Computed values

* Zr2Pt2GaSb (I-42d, no. 122), pressure: 4 GPa: DFT-LDA computed smallest direct gap 1.095 eV
* HgZn4Te5 (I-4m2), at 8 GPa: HSE06 hybrid DFT computed smallest direct gap 2.108 eV
* chalcopyrite ZnGeAs2 (I-42d), -3% uniaxial strain along [100], other dimensions held: evGW0@r2SCAN computed smallest direct gap 1.325 eV [expt.: unstrained ZnGeAs2 (I-42d): band gap = 1.15 eV]
* trigonal lithium niobate, (11-20)-plane biaxial strain: +1%, cell clamped out of plane: evGW@r2SCAN computed smallest direct gap 5.989 eV [expt.: unstrained LiNbO3 (R3c): smallest direct gap = 3.8 eV (single crystal, optical absorption)]